Computed values

crystal; space group; system; functional; V/N [Å^3/atom]; lab value
Zr2As; I4/mmm; at 8 GPa; r2SCAN+rVV10; 18.5; -
Hf₃S₃SeTe₂; P31m; -; HSE06+D3(BJ); 24.2; -
MgTi2CSn; P4/mmm; -; r²SCAN; 15.6; -
MgScIrGe; F-43m; -; MS0; 16.0; -
ordered In₀.₇₅Al₀.₂₅As₀.₅Sb₀.₅; P3m1; +2% strain applied along the [0001] axis; r²SCAN; 30.6; -
RbScF₂Br₂; P4/mmm; -; GGA-PBEsol; 24.7; -
PbSi₇; Cm; -; HSE; 22.0; -
Rb₂PdF₆; P-3m1; at 5 gigapascals; r²SCAN; 14.3; Rb2PdF6 (Fm-3m) at ambient pressure: volume = 17.48 Å³/atom (diffraction)
Al3BN4; R3m; -; r²SCAN; 9.3; -
Cu2Ga2Se3S; C2; at 3 GPa; PET-OMat-S+D3(BJ) (machine-learned potential); 20.0; -
ordered Cd₀.₅Zn₀.₅S₀.₂₅Se₀.₇₅; P3m1; -; r²SCAN; 24.9; -
B19 MoRh; -; -1.2% strain applied along the [010] axis; GGA-PBEsol; 14.1; -